{"formula": "SrCd2P2", "sg": "P-3m1", "case": "(0001) surface, 22.0 Å film", "expt.": "SrCd2P2 (P-3m1): band gap = 1.29 eV (a direct gap, at 298 K, by photoluminescence, on a powder)", "xc": "HSE06@PBE", "calculated E_g [eV]": 1.38}
{"formula": "(11-20)-oriented B2PSb surface", "sg": "P3m1", "case": "3.5 Å slab", "xc": "r2SCAN meta-GGA", "ionization energy [eV]": 5.34}
{"formula": "Hf2SSeTe2", "sg": "Cm", "case": "sheet, 2 layers", "xc": "rev-vdW-DF2", "remark": "doubtful", "work function [eV]": 4.94}
{"formula": "Cu2SnS3", "sg": "Cc", "xc": "HSE06 hybrid DFT", "calculated direct band gap [eV]": 0.584}
{"formula": "CuGaI4", "sg": "I-4", "expt.": "a = 6.123, c = 11.497 Å (diffraction)", "xc": "DFT (PBEsol)", "cell parameter a [Å]": 6.136, "lattice parameter c [Å]": 11.33}
{"formula": "InGa2P2Sb", "sg": "P3m1", "case": "(11-20) surface, 8.1 Å film", "xc": "DFT (PBEsol)", "average nearest-neighbour interatomic distance [Å]": 2.442, "film thickness t from the outermost nuclear positions [Å]": 7.682, "minimum interatomic distance [Å]": 2.328}
{"formula": "(010)-oriented GeN4Si2 surface", "sg": "P21/m", "case": "4.5 Å slab", "xc": "HSE06@PBE", "calculated E_g [eV]": 1.91}
{"formula": "Hf2GeSi3N8", "sg": "Pm", "xc": "DFT (PBEsol)", "effective mass of electrons [m0]": 0.51}
{"formula": "Ir2PdNiSi3Ge", "sg": "Pm", "xc": "DFT-LDA", "ΔH_f [eV atom⁻¹]": -0.57}
{"formula": "OSn", "case": "neutral Sn vacancy (VSn) in a sheet, 36-atom simulation cell, O-rich chemical potentials", "xc": "PBE+D3(BJ)", "remark": "doubtful: it includes the strain energy of another functional's geometry", "formation energy [eV]": 1.27}
{"formula": "(11-20)-oriented GeSi3 surface", "sg": "R3m", "case": "hydrogen-terminated film, 7.8 Å thick", "xc": "DFT (PBEsol)", "ionization energy [eV]": 4.63}
{"formula": "ZrSnO4", "sg": "Cmmm", "xc": "rigid-ion Morse (force field)", "atomic volume [Å3/atom]": 12.4}
{"formula": "HfZrO4", "sg": "P21", "case": "(001) surface, 15.6 Å film", "xc": "DFT (PBE)", "calculated direct band gap [eV]": 3.293}
{"formula": "SrCu2O2", "sg": "Fddd", "case": "Ba substituting for Sr, 1 in 6", "expt.": "undoped SrCu2O2 (I41/amd): band gap = 3.3 eV (298 K)", "xc": "DFT (PBE)", "calculated widest DOS gap near the Fermi level E_F [eV]": 1.811, "calculated gap between the highest occupied and lowest unoccupied levels [eV]": 1.811}
{"formula": "PdCd2Al", "sg": "Pm", "xc": "DFT (PBEsol)", "mean bond length at the Cd site for 10-fold coordination [Å]": 2.948}
{"formula": "(100)-oriented Ga3S4Sb surface", "sg": "I4/mmm", "case": "13.7 Å slab", "xc": "DFT (PBE)", "work function [eV]": 4.30}
{"formula": "(0001)-oriented 4H-Ag surface", "sg": "P63/mmc", "case": "16.3 Å slab", "xc": "DFT (PBEsol)", "DOS near E_F (about ±0.2 eV) [states/eV per atom]": 0.291}
{"formula": "Ge2LiN6NaSi2", "sg": "Cm", "case": "C substitutional on N (CN) (next to 2 Ge), 16.7% C-doped", "xc": "DFT (PBEsol)", "M_tot per cell [μ_B]": 1, "highest spin magnetic moment among all atomic sites [μ_B]": 0.235}
{"formula": "KAgNa2Ti2O6", "sg": "C2", "xc": "AM05", "effective mass of electrons [m0]": 0.65}
{"formula": "CaB2C2", "sg": "I4/mcm", "xc": "optB88-vdW", "calculated E_g [eV]": 0.47}
{"formula": "MnPtSe2S2", "case": "sheet", "xc": "DFT-LDA", "ionization energy [eV]": 5.86}
{"formula": "NaInSeTe", "sg": "C2/m", "case": "(100) surface, 4.0 Å film", "xc": "DFT (PBEsol)", "ionization energy [eV]": 5.78}
{"formula": "(110)-oriented Ru surface", "sg": "Fm-3m", "case": "6.7 Å slab", "expt.": "bulk Ru (phase not stated): band gap = 0 eV (a metal, no gap)", "xc": "optB86b-vdW", "calculated E_g [eV]": 0.00}
{"formula": "graphite (C)", "sg": "P63/mmc", "case": "B substituting for C (site 1 of 2), 1 in 36", "xc": "rev-vdW-DF2", "cell parameter a [Å]": 2.477, "lattice parameter c [Å]": 6.607, "average of the 3 shortest interatomic distances from the doping site [Å]": 1.484, "ΔV_atom/V_atom [%]": 0.888}
{"formula": "Se4SnZr", "sg": "P2/m", "case": "2D sheet, 2-layer", "xc": "r2SCAN+D3(BJ)+SOC", "work function [eV]": 6.05}
{"formula": "γ-InSe", "sg": "R3m", "case": "sheet, 3 layers", "expt.": "InSe (gamma, layered, R3m): optical gap = 1.9 eV (few layers, 2 layers, photoluminescence)", "xc": "PBE0@PBE", "calculated E_g [eV]": 1.89}
{"formula": "(10-10)-oriented wurtzite HgS surface", "sg": "P63mc", "case": "3.7 Å slab", "xc": "DFT (PBE)", "average nearest-neighbour interatomic distance [Å]": 2.495, "film thickness t from the outermost nuclear positions [Å]": 1.721, "minimum interatomic distance [Å]": 2.495}
{"formula": "Zn3SSe2", "sg": "P63mc", "case": "neutral S-on-Se antisite (site 1 of 2), 36-atom cell, from the pure elements", "xc": "DFT (PBE)", "formation energy [eV]": -0.19}
{"formula": "(10-11)-oriented CoFe4 surface", "sg": "R-3m", "case": "4.2 Å slab", "xc": "DFT (PBEsol)", "remark": "doubtful", "DOS near E_F (about ±0.2 eV) [states/eV per atom]": 1.705}
{"formula": "(001)-oriented ILi surface", "sg": "Fm-3m", "case": "5.9 Å slab", "expt.": "ILi (Fm-3m): electron affinity = 1.4 eV", "xc": "HSE06@PBE", "electron affinity χ [eV]": 1.56}
{"formula": "YLuTa2O8", "sg": "P2", "case": "Ti substituting for Ta (site 2 of 2), 1 in 4", "xc": "vdW-DF-C09", "M_tot per cell [μ_B]": 0.980, "highest spin magnetic moment among all atomic sites [μ_B]": 0.133}
{"formula": "(111)-oriented IrSi2 surface", "sg": "Fm-3m", "case": "9.8 Å slab", "xc": "DFT (PBEsol)", "work function [eV]": 5.12}